Calculations on tetragonal WSi2 (I4/mmm) with PET-OMat-S (machine-learned potential) (remark: without LO-TO splitting) yield a highest-frequency Γ mode without LO–TO splitting of 434 cm⁻¹. Measurements on WSi2 (I4/mmm) find a highest zone-centre phonon of 450 cm⁻¹ (film, Raman scattering).
With DFT-LDA, we obtain for monoclinic As4SSe3I4 (Pm) (in the Sb4SSe3I4 lattice) an orientationally averaged effective hole mass (harmonic average) of 1.426 m_e.
Calculations on fluorite TbO2 (Fm-3m) with DFT (PBE) yield a maximum local spin moment of 6.141 μ_B. In experiments on TbO2 (Fm-3m), the ordered moment is 6.25 μB (for Tb).
With DFT (PBEsol), we obtain for rhombohedral Pt4Na7Sb (R3m) (in the Pt4Bi7Sb lattice) a calculated bandgap energy of 0.0 eV.
Calculations on Cd2BVO6 (R3) with PET-OMat-S (machine-learned potential) yield an elastic modulus C11 of 154.7 GPa, an elastic modulus C12 of 97.02 GPa, an elastic modulus C13 of 45.84 GPa, an elastic modulus C33 of 148.7 GPa and an elastic modulus C44 of 1.85 GPa.
With DFT (PBE), we obtain for monoclinic PdAg2Cu3Sn2 (Pm) (shear strain of +1.5% between the [010] and [001] directions) a calculated bandgap energy of 0.0 eV.
With MACE-MPA-0 (machine-learned potential), we obtain for trigonal GaAl2BN4 (P3m1) a formation energy per atom of -0.9 eV per atom.
With HSE06@PBE, we obtain for monoclinic SnGe3Si2N8 (Pm) (+1.6% biaxial strain parallel to (001), zero out-of-plane strain) a calculated bandgap energy of 3.4 eV.
Calculations on trigonal Nb2S3Se (P3m1) with rev-vdW-DF2 yield a unit-cell parameter a of 3.355 Å, a c lattice constant of 12.35 Å, a calculated density of 4.980 g cm⁻³ and a mean NN distance of 2.498 Å.
Calculations on Cd7S6Se (R3m) (-1% biaxial strain in the (0001) plane) with DFT (PBE) yield a perpendicular strain ε_⊥ along the (0001) normal of 0.836 %.
With BLYP, we obtain for rhombohedral Zr3Sn3N8 (R-3m) a V/N of 14 Å³/atom.
Calculations on SnSi6C7 (R3m) (+3% uniaxial strain along [1-100]) with DFT (PBEsol) yield a V/N of 11 Å³/atom.
With DFT (PBEsol), we obtain for orthorhombic PbCaH4 (Pmn21) a bulk modulus B_0 of 40 GPa.
With EAM (force field), we obtain for Co2NiAg (I4/mmm) a V/N of 13 Å³/atom.
With r2SCAN meta-GGA, we obtain for alpha-Ti (P63/mmc) (remark: without LO-TO splitting) a highest-frequency Γ mode without LO–TO splitting of 168 cm⁻¹.
With DFT (PBEsol), we obtain for rhombohedral RuBiFe2O6 (R3) (remark: doubtful) a density of states within about 0.2 eV of the Fermi energy of 0.537 states/eV per atom, a degree of spin polarisation around E_F of -81.03 % and a maximum local spin moment of 3.551 μ_B.